DFT results

Task: estimate the LDA result for Mn2AlGa2 (Cmmm).
Answer: net magnetic moment μ 0.98 Bohr magnetons per atom

In experiments on InN (P63mc), the volume is 15.39 Å³/atom (diffraction).
Q: What does GGA-PBEsol give for hexagonal InN?
A: The cell volume per atom is 15.4 A^3/atom.

Q: What does MS2 give for Ta2S5 (Cmmm)?
A: The density of states within about 0.2 eV of the Fermi energy is 0.494 states/eV per atom.

Q: What does GGA-PBEsol give for Cu3In2AlO6 (C2/m)?
A: The cell volume per atom is 12.4 A^3/atom.

Q: What does PET-MAD-S 1.6 (machine-learned potential) give for TlLi3H8N4 (I-4)?
A: The cell volume per atom is 10.8 A^3/atom.

Q: What does LAK give for Sn2GeSi (P-4m2)?
A: The formation enthalpy is 0.12 eV per atom.

Q: What does GGA-PBEsol give for CoNi2Cu (P2/m) (-3.6% biaxial strain in the (010) plane, other dimensions held)?
A: The mean nearest-neighbour distance is 2.364 Å, the shortest Ni nearest-neighbour distance is 2.364 Å and the maximum distance from Ni to its first-shell neighbors is 2.442 Å.

Task: estimate the GGA-PBE result for BaCrSb2 (I4/mmm) (uniaxially strained by -0.75% along [001]).
Answer: density of states within about 0.2 eV of the Fermi energy 0.784 states/eV per atom, max. atomic spin moment ms 3.280 μB, energy difference ΔE with respect to the unstrained lattice 0.211 meV per atom and longitudinal stress in uniaxial tension (+) or compression (−) -0.235 GPa

Task: estimate the GGA-PBE result for ordered Ta0.5Nb0.5N (Imm2).
Answer: cell volume per atom 10.9 A^3/atom

Q: What does PET-OMAD-S+D3(BJ) (machine-learned potential) give for chalcopyrite CuGaSe2 (I-42d) (ε_biax = +1.5% in the (001) plane)?
A: The energy difference ΔE with respect to the unstrained lattice is 2.159 meV per atom and the mean biaxial stress (tension positive) is 1.113 GPa.

Task: estimate the HSE06@PBE result for a free-standing 2D crystal of ordered W0.25Mo0.75S2 (uniaxial strain εxx = +1.5%, x ∥ shortest lattice vector).
Answer: electron affinity χ 3.94 eV

Q: What does optB88-vdW give for ZnAuAg2 (Pmm2)?
A: The density of states within about 0.2 eV of the Fermi energy is 0.266 states/eV per atom.